{"formula": "Pd3Nb2Te8", "sg": "#55", "xc": "r2SCAN", "volume per atom [Å³ per atom]": 28.2}
{"formula": "KNi2In9", "sg": "#191", "case": "-1% (11-20) biaxial strain", "xc": "PET-OMat-S (machine-learned potential)", "strain energy [meV per atom]": 1.004, "mean in-plane stress σ_∥ (positive = tensile) [GPa]": -0.661}
{"formula": "ScGaAl2N4", "sg": "P-42m", "case": "+1.5% shear strain between [001] and [100]", "xc": "GLLB-SC", "electron effective mass [m₀]": 0.30}
{"formula": "InGaPSb", "sg": "#160", "xc": "PBEsol", "N(E) within ~0.2 eV of E_F [states/eV per atom]": 0.152, "average electron speed at the Fermi level [10⁵ m/s]": 3.608}
{"formula": "LaAlO3", "sg": "#140", "xc": "PET-OMAD-S (machine-learned potential)", "volume per atom [Å³ per atom]": 11.0, "expt.": "LaAlO3 (Pm-3m): volume = 11.11 Å³/atom (diffraction)"}
{"formula": "Ge3SnTi2O9", "sg": "#123", "xc": "PBE+U", "electron effective mass [m₀]": 0.30}
{"formula": "SrGaGeH", "sg": "#156", "case": "+1% (10-10) biaxial strain", "xc": "PBE", "lowest q = 0 optical phonon frequency ν_opt (minus sign if imaginary) [cm-1]": 104.2}
{"formula": "Sn7Si", "sg": "#156", "case": "+1.5% (10-10) biaxial strain", "xc": "r2SCAN", "strain energy [meV per atom]": 4.522, "mean in-plane stress σ_∥ (positive = tensile) [GPa]": 1.380}
{"formula": "TiBiRu2O6", "sg": "#146", "xc": "MACE-MPA-0 (machine-learned potential)", "volume per atom [Å³ per atom]": 11.8}
{"formula": "Bi2S3", "sg": "#166", "xc": "LDA", "calculated E_gap [eV]": 0.41, "expt.": "Bi2S3 (Pnma): optical gap = 1.26 eV (at room temperature, by diffuse reflectance, on a powder)"}
{"formula": "Cs5LiS3", "sg": "#189", "case": "P = 2 GPa", "xc": "HSE06@PBE", "calculated minimum vertical band gap [eV]": 2.532}
{"formula": "MnCoPd2", "sg": "#47", "xc": "MACE-MPA-0 (machine-learned potential)", "bulk modulus K [GPa]": 156}
{"formula": "BiSbIBr5", "case": "isolated sheet, strained +1.5% along both in-plane axes", "xc": "PBE", "nearest-neighbor distance averaged over all atoms [Å]": 2.881, "z_max − z_min of the atomic positions [Å]": 3.524, "shortest Sb nearest-neighbour distance [Å]": 2.816, "d_max from Sb to its first coordination shell [Å]": 3.059}
{"formula": "ScGaN2", "sg": "#123", "xc": "LDA", "D_calc [g/cc]": 5.804, "nearest-neighbor distance averaged over all atoms [Å]": 2.163, "lattice parameter a [Å]": 3.059, "cell length c [Å]": 4.362, "average Ga-site bond length (6 nearest neighbors) [Å]": 2.169}
{"formula": "Cd2Zn4S3Te3", "sg": "#8", "xc": "Stillinger-Weber (force field)", "remark": "without LO-TO splitting", "top zone-centre optical mode [cm-1]": 426}
{"formula": "Zr3Ge3N8", "sg": "Imm2", "xc": "PBEsol", "remark": "doubtful", "direction-averaged optical dielectric constant": 9.446, "polarization-averaged long-wavelength refractive index": 3.073}